Computed values

MgScSi₆ [P4/mmm, #123] was studied in SOGGA11, where its density of states within about 0.2 eV of the Fermi level equals 0.345 states/eV per atom. Within N12, Mo3Co3Cu [R3m] is found to have a density of states within about 0.2 eV of the Fermi level of 1.123 states/eV per atom, a spin polarisation near the Fermi level of -4.63 % and a largest spin moment on one atom of 0.729 μB. Within DFT (r2SCAN), Sr₂PtPd₃Ga₄ [P4̄m2, #115] is found to have a density of states within about 0.2 eV of the Fermi level of 0.553 states/eV per atom. Ca₂RuPtO₆ [C2/m, #12] was studied in mBEEF, where its density of states within about 0.2 eV of the Fermi level equals 0.092 states/eV per atom, its spin polarisation near the Fermi level equals -86.13 % and its largest spin moment on one atom equals 1.504 μB. Mn₃Si [Fm3̄m, #225] ([111] axis strained uniaxially by -1%) was studied in r2SCAN+SOC, where its density of states within about 0.2 eV of the Fermi level equals 0.456 states/eV per atom, its largest spin moment on one atom equals 1.716 μB and its largest orbital moment on one atom, in size equals 0.016 μB. In the lab, unstrained Mn3Si (Fm-3m) shows an ordered moment of 1.72 μB (single crystal, for Mn, single-crystal neutron diffraction). Rh₅Cu₃ [Cmmm, #65] (fixed Pt₅Cu₃ cell) was studied in PBEsol+SOC, where its density of states within about 0.2 eV of the Fermi level equals 1.576 states/eV per atom. cubic Laves phase Mg₂Gd was studied in DFT (PBEsol), where its density of states within about 0.2 eV of the Fermi level equals 1.409 states/eV per atom, its spin polarisation near the Fermi level equals 6.79 % and its largest spin moment on one atom equals 6.930 μB. Zr3Ga5 [Pmmm] (on the lattice of Ti3Ga5) was studied in MVS, where its density of states within about 0.2 eV of the Fermi level equals 0.342 states/eV per atom. BaCuTiH₆ [F4̄3m, #216] (+1% [111] uniaxial strain, lateral dimensions fixed) was studied in DFT (PBEsol), where its density of states within about 0.2 eV of the Fermi level equals 0.731 states/eV per atom, its spin polarisation near the Fermi level equals 89.17 %, its largest spin moment on one atom equals 0.814 μB, its energy relative to the unstrained cell equals -0.867 meV/atom and its uniaxial stress, positive in tension equals 0.759 GPa. Within PBEsol+SOC, C15 UAl₂ ([001] axis strained uniaxially by +2%) is found to have a density of states within about 0.2 eV of the Fermi level of 1.850 states/eV per atom, a largest spin moment on one atom of 1.794 μB and a largest orbital moment on one atom, in size of 1.645 μB. HfTa₂Ge₂ [P4/mbm, #127] ([110] axis strained uniaxially by -1%) was studied in DFT (PBEsol), where its density of states within about 0.2 eV of the Fermi level equals 0.263 states/eV per atom, its energy relative to the unstrained cell equals 1.325 meV/atom and its uniaxial stress, positive in tension equals -2.538 GPa. MgAuSb [F4̄3m, #216] ((001)-plane biaxial strain: +1%) was studied in HSEsol, where its density of states within about 0.2 eV of the Fermi level equals 0.098 states/eV per atom, its energy relative to the unstrained cell equals 1.249 meV/atom and its mean in-plane stress, positive in tension equals 0.929 GPa. YPd₅Al₄ [P4/mmm, #123] ([100] axis strained uniaxially by -1.5%) was studied in DFT (r2SCAN), where its density of states within about 0.2 eV of the Fermi level equals 0.378 states/eV per atom. WCo₂Ni [P4/mmm, #123] ([001] axis strained uniaxially by +2.4%) was studied in BLYP (remark: doubtful: the average over energy may be far from the value at the Fermi level itself, and can even change the other way), where its density of states within about 0.2 eV of the Fermi level equals 0.549 states/eV per atom. BaPdPt2O6 [Cmmm] was studied in DFT (PBEsol), where its density of states within about 0.2 eV of the Fermi level equals 0.296 states/eV per atom, its shear modulus (Hill average) equals 50.97 GPa, its Young's modulus (Hill average) equals 139.9 GPa, its Poisson's ratio (Hill average) equals 0.372, its longitudinal speed of sound in a polycrystal equals 5.153 km/s and its transverse speed of sound in a polycrystal equals 2.323 km/s. Within DFT (PBEsol), ScIrPdB₂ [I4̄m2, #119] (fixed ScIrCoB₂ cell) is found to have a density of states within about 0.2 eV of the Fermi level of 0.297 states/eV per atom, a shear modulus (Hill average) of 167.6 GPa, a Young's modulus (Hill average) of 431.2 GPa, an elastic constant C11 of 526.1 GPa, an elastic constant C12 of 323.4 GPa and an elastic constant C13 of 208.8 GPa. NbNi₂ [Fd3̄m, #227] (+1.6% biaxial strain in (001), no Poisson relaxation) was studied in MN15-L, where its density of states within about 0.2 eV of the Fermi level equals 1.751 states/eV per atom. WIr [Cmmm, #65] (shear strain of +1.5% between the [001] and [100] directions) was studied in r2SCAN+rVV10, where its density of states within about 0.2 eV of the Fermi level equals 0.696 states/eV per atom and its mean Fermi velocity equals 4.162 10⁵ m/s. MgGa6Al [P4/mmm] (at 2.5 GPa) was studied in AM05, where its density of states within about 0.2 eV of the Fermi level equals 0.363 states/eV per atom. Within rMS-RPBEl, ordered Sn₁.₅Si₀.₅C [P1, #1] (5 GPa) is found to have a density of states within about 0.2 eV of the Fermi level of 0.126 states/eV per atom. Mn₃Fe₃PtPd [P4mm, #99] (fixed Mn₃Fe₃PtNi cell) was studied in N12 (remark: doubtful), where its density of states within about 0.2 eV of the Fermi level equals 1.220 states/eV per atom, its spin polarisation near the Fermi level equals -3.73 % and its largest spin moment on one atom equals 1.772 μB. Ag₂CeN₂ [P3̄m1, #164] (+2.4% biaxial strain in (0001), no Poisson relaxation) was studied in optB88-vdW, where its density of states within about 0.2 eV of the Fermi level equals 0.170 states/eV per atom. Within MGGAC, β-Co ([001] axis strained uniaxially by -2%) is found to have a density of states within about 0.2 eV of the Fermi level of 0.592 states/eV per atom, a mean Fermi velocity of 5.448 10⁵ m/s, a spin polarisation near the Fermi level of -58.03 % and a largest spin moment on one atom of 1.881 μB. In experiments on Co (cubic close-packed (fcc), nanocrystalline, Fm-3m), the ordered moment is 1.8 μB (film, 21.6 nm, for Co, 300 K, SQUID magnetometry). Within MN12-L, Re₃Ir [Pm3̄m, #221] ((001)-plane biaxial strain: +2%) is found to have a density of states within about 0.2 eV of the Fermi level of 0.713 states/eV per atom and a mean Fermi velocity of 5.574 10⁵ m/s. Within revTPSS, Mg₂Au₃Ag₄ [C2/m, #12] is found to have a density of states within about 0.2 eV of the Fermi level of 0.242 states/eV per atom. LiIrSn2 [Cmcm] was studied in rMGGAC, where its density of states within about 0.2 eV of the Fermi level equals 0.336 states/eV per atom. Within vdW-DF-cx, TiMoMn₄ [F4̄3m, #216] (remark: doubtful: the average over energy may be far from the value at the Fermi level itself, and can even change the other way) is found to have a density of states within about 0.2 eV of the Fermi level of 1.625 states/eV per atom. Within revTPSS, Zr₅Te₄ [I4/m, #87] (-4.5% biaxial strain in (001), no Poisson relaxation) is found to have a density of states within about 0.2 eV of the Fermi level of 0.558 states/eV per atom. Within OFR2, Sr₂PdLiAs₂ [P6̄m2, #187] ([010] axis strained uniaxially by +1%) is found to have a density of states within about 0.2 eV of the Fermi level of 0.537 states/eV per atom. bcc Cr (shear strain of +2.25% between the [001] and [110] directions) was studied in DFT (LDA), where its density of states within about 0.2 eV of the Fermi level equals 0.710 states/eV per atom and its mean Fermi velocity equals 5.298 10⁵ m/s. HfMoN₂ [P6̄m2, #187] (8 GPa) was studied in LAK, where its density of states within about 0.2 eV of the Fermi level equals 0.341 states/eV per atom. TaCo₂ [Fd3̄m, #227] ([111] axis strained uniaxially by -3%) was studied in DFT (PBEsol), where its density of states within about 0.2 eV of the Fermi level equals 1.403 states/eV per atom, its spin polarisation near the Fermi level equals -17.04 %, its largest spin moment on one atom equals 0.409 μB, its energy relative to the unstrained cell equals 14.78 meV/atom and its uniaxial stress, positive in tension equals -13.03 GPa.